DFT results

* Sc4RuCo (space group I422, No. 97): r2SCAN meta-GGA volume per atom 19.2 Å³ per atom
* Ag2HgGeSe4 (space group Pmn21): DFT (PBEsol) volume per atom 25.8 Å³ per atom
* Fe5PtPd3Ni (space group P4mm, No. 99), under biaxial strain of -1% in the (100) plane: EAM (force field) volume per atom 12.7 Å³ per atom
* Ru2AgCu5 (space group P3m1), -3% uniaxial strain along [0001]: r2SCAN meta-GGA volume per atom 12.8 Å³ per atom
* TiAuAl (space group P63/mmc): r2SCAN meta-GGA volume per atom 16.2 Å³ per atom
* C5Cl3MnO5Sn (space group P21/c), -2% biaxial strain in the (001) plane: rVV10 volume per atom 18.7 Å³ per atom [measured: unstrained C5Cl3MnO5Sn (P21/c): volume = 20.69 Å³/atom (diffraction)]
* fcc Co: MEAM (force field) volume per atom 11.1 Å³ per atom [measured: volume = 11.17 Å³/atom (diffraction)]
* TiZrCN (space group R3m), -1.6% uniaxial strain along [1-100]: DFT (PBEsol) volume per atom 10.9 Å³ per atom
* Sr2CN2H2 (space group P-3m1, No. 164): r2SCAN meta-GGA volume per atom 17.0 Å³ per atom
* LiNiO6I (space group P312, No. 149): PET-OMAD-S (machine-learned potential) volume per atom 11.2 Å³ per atom
* Y3Cd4Al2 (space group C2/m, No. 12): HSE06 hybrid DFT volume per atom 23.5 Å³ per atom
* Zn2SiO4-V, under biaxial strain of +3% in the (001) plane: PET-OMAD-S (machine-learned potential) volume per atom 10.1 Å³ per atom [measured: unstrained Zn2SiO4 (Imma): volume = 9.90 Å³/atom (diffraction)]